Ni4Pd3In3 [P2/m] by PBEsol (remark: without LO-TO splitting) => highest Γ-point phonon frequency 259 1/cm
AsC$_2$V$_4$Zn [P$\bar{6}$m2, hexagonal] by PET-OMat-S (machine-learned potential) (remark: without LO-TO splitting) => highest Γ-point phonon frequency 661 1/cm
ordered Mg$_{0.25}$Zn$_{0.75}$Pd [P4/mmm, tetragonal] by MACE-MPA-0 (machine-learned potential) (remark: without LO-TO splitting) => highest Γ-point phonon frequency 263 1/cm
Hg7O3Cl2 [Pbcm], +1% biaxial strain in the (001) plane by CHGNet 0.3.0 (machine-learned potential) (remark: without LO-TO splitting) => highest Γ-point phonon frequency 435 1/cm
FeMn5 [P4/mmm] by SevenNet-l3i5 (machine-learned potential) (remark: without LO-TO splitting) => highest Γ-point phonon frequency 263 1/cm
Ti2WGe2 [P4/mbm] by HSE06 (remark: without LO-TO splitting) => highest Γ-point phonon frequency 348 1/cm
ScSbLa2O6 [R3] by MACE-MPA-0 (machine-learned potential) (remark: without LO-TO splitting) => highest Γ-point phonon frequency 577 1/cm
FeIrMnPd [I$\bar{4}$m2, tetragonal] by PET-OMat-S (machine-learned potential) (remark: without LO-TO splitting) => highest Γ-point phonon frequency 227 1/cm
Al$_8$Pb [I4/mmm, tetragonal] by PBEsol (remark: without LO-TO splitting) => highest Γ-point phonon frequency 280 1/cm
Co$_2$CuNi [P4mm, tetragonal] by r²SCAN (remark: without LO-TO splitting) => highest Γ-point phonon frequency 283 1/cm
CaNi2Al [P4/mmm] by HSE06 (remark: without LO-TO splitting) => highest Γ-point phonon frequency 275 1/cm
Cu$_3$In$_4$Ni$_5$ [P3m1, trigonal] by PET-OMat-S (machine-learned potential) (remark: without LO-TO splitting) => highest Γ-point phonon frequency 208 1/cm
TiWCo3 [Cc] by PET-OMat-S (machine-learned potential) (remark: without LO-TO splitting) => highest Γ-point phonon frequency 314 1/cm
C$_{10}$H$_8$ [P2$_1$/c, monoclinic], at 1.5 GPa by MACE-MPA-0+D3(BJ) (machine-learned potential) (remark: doubtful: it relaxed to a cell whose proportions differ from the given one's by over 8%; without LO-TO splitting) => highest Γ-point phonon frequency 3177 1/cm
Fe$_2$Ni$_3$Pt$_3$ [Cm, monoclinic] by PET-OMat-S (machine-learned potential) (remark: without LO-TO splitting) => highest Γ-point phonon frequency 284 1/cm
BiNiO3 [Pm-3m] by SevenNet-l3i5 (machine-learned potential) (remark: without LO-TO splitting) => highest Γ-point phonon frequency 622 1/cm
Cs2CaPbBr6 [Fm-3m] by PET-OMAD-S (machine-learned potential) (remark: without LO-TO splitting) => highest Γ-point phonon frequency 198 1/cm
Mg$_2$O$_3$Ta [P$\bar{3}$m1, trigonal] by PET-OMat-S (machine-learned potential) (remark: without LO-TO splitting) => highest Γ-point phonon frequency 640 1/cm
KNbS$_2$ [P$\bar{6}$m2, hexagonal] by vdW-DF-C09 (remark: without LO-TO splitting) => highest Γ-point phonon frequency 417 1/cm
CO$_2$-III [Cmce, orthorhombic] by PET-MAD-S 1.6+D3(BJ) (machine-learned potential) (remark: without LO-TO splitting) => highest Γ-point phonon frequency 2306 1/cm [measured: CO2 (alpha-CO2 (cubic), Pa-3): highest zone-centre phonon 2344 cm⁻¹ (film, 65 K, infrared transmission spectroscopy)]
AsCoRh$_2$ [I4/mmm, tetragonal] by r²SCAN (remark: without LO-TO splitting) => highest Γ-point phonon frequency 251 1/cm
ClCs$_2$F$_3$Pd [Amm2, orthorhombic] by PET-MAD-S 1.6 (machine-learned potential) (remark: without LO-TO splitting) => highest Γ-point phonon frequency 497 1/cm
GeMnSc [I4/mmm, tetragonal] by SevenNet-l3i5 (machine-learned potential) (remark: without LO-TO splitting) => highest Γ-point phonon frequency 289 1/cm
FNSiSnZn$_6$ [F$\bar{4}$3m, cubic] by PET-MAD-S 1.6 (machine-learned potential) (remark: without LO-TO splitting) => highest Γ-point phonon frequency 349 1/cm
Al$_{23}$Ta$_4$ [P6$_3$/mmc, hexagonal] by SevenNet-0 (machine-learned potential) (remark: without LO-TO splitting) => highest Γ-point phonon frequency 394 1/cm
Cs3RbS2 [P-4m2] by LDA (remark: without LO-TO splitting) => highest Γ-point phonon frequency 193 1/cm
MgAg2TiSe4 [I-4] by PBEsol (remark: without LO-TO splitting) => highest Γ-point phonon frequency 318 1/cm
Ge$_2$IrNi [P2$_1$/m, monoclinic] by PBEsol (remark: without LO-TO splitting) => highest Γ-point phonon frequency 277 1/cm
Ru$_4$V$_5$W [P4/mmm, tetragonal] by MACE-MPA-0 (machine-learned potential) (remark: without LO-TO splitting) => highest Γ-point phonon frequency 305 1/cm
ZrPt4Au4 [I4/mmm] by PET-OMat-S (machine-learned potential) (remark: without LO-TO splitting) => highest Γ-point phonon frequency 183 1/cm
BiPSb$_2$Sc$_4$ [P$\bar{3}$m1, trigonal] by PBEsol (remark: without LO-TO splitting) => highest Γ-point phonon frequency 287 1/cm
AgF$_5$Mg$_2$ [Cmcm, orthorhombic] by PET-MAD-S 1.6 (machine-learned potential) (remark: without LO-TO splitting) => highest Γ-point phonon frequency 539 1/cm